Computed values

[DFT (PBEsol)] monoclinic Ge2NiSi2Ti [C2]: volume = 14.1 Å³/atom
[DFT (PBE)] cubic ordered InAs0.75P0.25 [P-43m], +1.6% equibiaxial strain in (001): volume = 29.2 Å³/atom
[DFT (PBE)] monoclinic Ga6PS4Sb [C2/m]: volume = 19.5 Å³/atom
[SevenNet-0+D3(BJ) (machine-learned potential)] trigonal ordered SnS1.5Se0.5 [P3m1], -1% equibiaxial strain in (0001): volume = 22.5 Å³/atom
[r2SCAN meta-GGA] filled skutterudite CeP12Ru4: volume = 15.4 Å³/atom
[DFT (PBEsol)] tetragonal ordered Hf0.75Zr0.25O2 [P-4m2], +1.6% equibiaxial strain in (100): volume = 11.2 Å³/atom
[DFT (PBE)] V2HfCN2 [P3m1]: volume = 9.9 Å³/atom
[MACE-MPA-0 (machine-learned potential)] orthorhombic AsCoRh [Pnma]: volume = 13.2 Å³/atom [lab value: volume = 12.99 Å³/atom (diffraction)]
[r2SCAN meta-GGA] orthorhombic BiGaS2Te [Imm2]: volume = 33.2 Å³/atom
[r2SCAN meta-GGA] Pb2GeSi5 [Cm]: volume = 24.6 Å³/atom
[AM05] CdZnF4 [Cmmm], -1% uniaxial strain along [100]: volume = 13.2 Å³/atom
[PBE+U] monoclinic Ba2F10NiZn2 [C2/m]: volume = 14.2 Å³/atom
[PBE+D3(BJ)] WMoTe4 [P21/m]: volume = 24.5 Å³/atom
[PBE+D3(BJ)] AlB5As6 [P-6m2]: volume = 19.1 Å³/atom
[PET-OMAD-S (machine-learned potential)] MoP [P-6m2]: volume = 14.1 Å³/atom [lab value: volume = 14.35 Å³/atom (diffraction)]
[Stillinger-Weber (force field)] rhombohedral S4Se3Zn7 [R3m], +2.4% equibiaxial strain in (0001): volume = 21.6 Å³/atom
[DFT-LDA] orthorhombic P2SnZn [Fdd2], I-42d-ordered: volume = 21.8 Å³/atom
[MACE-MPA-0 (machine-learned potential)] tetragonal NbO6Sr2Zr [P4/mmm]: volume = 14.2 Å³/atom
[DFT (PBEsol)] zincblende BeS: volume = 14.2 Å³/atom
[PBE+D3(BJ)] tetragonal MgO2Sn [P4mm]: volume = 17.0 Å³/atom
[PET-OMat-S (machine-learned potential)] orthorhombic AlO4Ta [Cmc2_1]: volume = 12.2 Å³/atom [lab value: AlO4Ta (C2/m): volume = 11.73 Å³/atom (diffraction)]
[SevenNet-0 (machine-learned potential)] orthorhombic Ag2BrF [Amm2], at 8 GPa (remark: doubtful: it relaxed to a cell whose proportions differ from the given one's by over 8%): volume = 16.9 Å³/atom
[PBE+D3] wurtzite AsIn [P6_3mc], +1% equibiaxial strain in (11-20): volume = 29.1 Å³/atom [lab value: unstrained AsIn (F-43m): volume = 27.79 Å³/atom (diffraction)]
[MACE-MPA-0 (machine-learned potential)] monoclinic NbO6YZn2 [Cc]: volume = 13.5 Å³/atom